crystal	space group	method	cell volume per atom [Å³/atom]	experimental value
orthorhombic Rb5NdO4 (rubidium neodymium oxide)	Pmmn	r2SCAN+rVV10	25.5	-
cotunnite (PbCl2)	-	r2SCAN+rVV10	26.1	volume 25.91 Å³/atom (diffraction)